{"compound": "orthorhombic VMnS4", "space_group": "Cmmm", "method": "MACE-MPA-0 (machine-learned potential)", "volume [Å³/atom]": 17.2}
{"compound": "tetragonal VLi5P2O9", "space_group": "I4/mcm", "method": "GGA-PBE", "volume [Å³/atom]": 10.0}
{"compound": "trigonal Sn2Si3Ge4C", "space_group": "P3m1", "system": "at a pressure of 2 GPa", "method": "GFN1-xTB (tight binding)", "volume [Å³/atom]": 21.8}
{"compound": "tetragonal Pd3Ru3Sc2C2", "space_group": "P-4m2", "method": "revPBE", "volume [Å³/atom]": 14.2}
{"compound": "cubic Si4Ge3C", "space_group": "P-43m", "system": "uniaxial strain ε = +2% along [111]", "method": "GFN1-xTB (tight binding)", "volume [Å³/atom]": 19.7}
{"compound": "monoclinic CoAs2", "space_group": "P21/c", "method": "MACE-MPA-0 (machine-learned potential)", "volume [Å³/atom]": 15.7, "expt.": "volume = 15.42 Å³/atom (diffraction)"}
{"compound": "tetragonal SnTiBa2O6", "space_group": "P4/mmm", "system": "biaxially strained by -1.6% in the (100) plane", "method": "GGA-PBE", "volume [Å³/atom]": 13.6}
{"compound": "hexagonal PdFe", "space_group": "P63/mmc", "system": "biaxially strained by -1% in the (0001) plane", "method": "MEAM (force field)", "volume [Å³/atom]": 13.5}
{"compound": "r-BN", "space_group": "R3m", "method": "rVV10", "volume [Å³/atom]": 9.0, "expt.": "BN (F-43m): volume = 5.91 Å³/atom (diffraction)"}
{"compound": "rhombohedral Mo2Hf2C3N", "space_group": "R3m", "method": "PET-MAD-S 1.6 (machine-learned potential)", "volume [Å³/atom]": 11.2}
{"compound": "monoclinic GeSiCSn", "space_group": "Cm", "system": "at a pressure of 5 GPa", "method": "GGA-PBEsol", "volume [Å³/atom]": 16.9}
{"compound": "GdOI", "space_group": "Fddd", "method": "PBE+U", "volume [Å³/atom]": 23.7}
{"compound": "α-cristobalite SiO2", "space_group": "P41212", "method": "r²SCAN", "volume [Å³/atom]": 14.3, "expt.": "volume = 14.36 Å³/atom (301 K, diffraction)"}
{"compound": "cubic Ag3Sb", "space_group": "Pm-3m", "method": "GGA-PBE", "volume [Å³/atom]": 19.8, "expt.": "Ag3Sb (Pmm2): volume = 18.69 Å³/atom (diffraction)"}
{"compound": "Th2Co17", "space_group": "R-3m", "system": "-3% uniaxial strain along [11-20]", "method": "GGA-PBEsol", "volume [Å³/atom]": 12.2}
{"compound": "hexagonal MoSeTe", "space_group": "P63mc", "system": "biaxially strained by +1% in the (0001) plane", "method": "PBE+D3(BJ)", "volume [Å³/atom]": 22.1}